compound; space group; case; theory; remark; result; measured
SnGeS4; P2/m; sheet, 1 layer; PBE+D3(BJ); -; cleavage energy 0.33 J/m2; -
Pt-Cu-Al compound PtCuAl₄; I422, No. 97; -; DFT (LDA); -; formation energy -0.47 eV/atom; -
TiVGe2Si2; F222; neutral Ge vacancy, 36-atom cell; DFT-PBEsol; -; density of states within about 0.4 eV of the Fermi level 0.435 states/eV per atom; -
(001)-oriented tin(IV) sulfide surface; Fd3̄m, No. 227; thickness t = 5.2 Å; HSE06@PBE; -; calculated band gap 2.30 eV; bulk SnS2 (hexagonal, P-3m1): band gap 2.3 eV
(001)-oriented γ-lithium iron(III) oxide surface; I4₁/amd, No. 141; thickness t = 8.4 Å; DFT-PBE; not the ground state; "mean distance to the nearest neighbour 2.011 Å; distance between the film's outermost nuclei 6.531 Å; shortest distance between two atoms 2.000 Å"; -
WMoO4; -; Ru substituting for Mo in a sheet, 1 in 6; DFT-PBEsol; -; electron affinity 5.88 eV; -
α-quartz germanium oxide; P3₂21, No. 154; -; DFT-PBEsol; -; static dielectric constant 6.4; GeO2 (phase not stated): static permittivity 7.44 (in the basal plane, 298 K, infrared)
LiSi2N3; Cmc21; neutral Si vacancy, 36-atom cell; DFT (r2SCAN); -; "calculated widest gap near the Fermi level 4.173 eV; calculated gap between filled and empty levels 0.347 eV"; undoped LiSi2N3 (Cmc21): band gap 6.4 eV (powder)